Benchmark for SiF4 (I-43m)

Density
- calculated, PBE+D3: 2.05 g/cm³
- calculated, HSE06+D3: 2.166 g/cm³
- calculated, r²SCAN+D4: 2.34 g/cm³
- calculated, optB86b-vdW: 2.2 g/cm³
- calculated, r2SCAN: 2.23 g/cm³
- calculated, rev-vdW-DF2: 2.15 g/cm³
- calculated, r²SCAN+rVV10: 2.4 g/cm³
- calculated, r²SCAN+D3(BJ): 2.332 g/cm³
- expt.: 2.18 g/cm³

Volume
- calculated, vdW-DF-cx: 16.21 Å³/atom
- calculated, PBE+D3: 16.86 Å³/atom
- calculated, LDA: 13.06 Å³/atom
- calculated, vdW-DF3-opt2: 15.21 Å³/atom
- calculated, r2SCAN: 15.47 Å³/atom
- calculated, rVV10: 15.21 Å³/atom
- calculated, PBEsol+D3(BJ): 15.48 Å³/atom
- calculated, r²SCAN+rVV10: 14.41 Å³/atom
- calculated, CHGNet 0.3.0+D3(BJ) (machine-learned potential): 14.97 Å³/atom
- calculated, HSE06+D3: 15.95 Å³/atom
- calculated, PET-OMat-S+D3(BJ) (machine-learned potential): 15.86 Å³/atom
- calculated, rev-vdW-DF2: 16.06 Å³/atom
- calculated, PET-MAD-S 1.6+D3(BJ) (machine-learned potential): 15.07 Å³/atom
- calculated, vdW-DF2: 15.3 Å³/atom
- expt.: 15.83 Å³/atom (diffraction)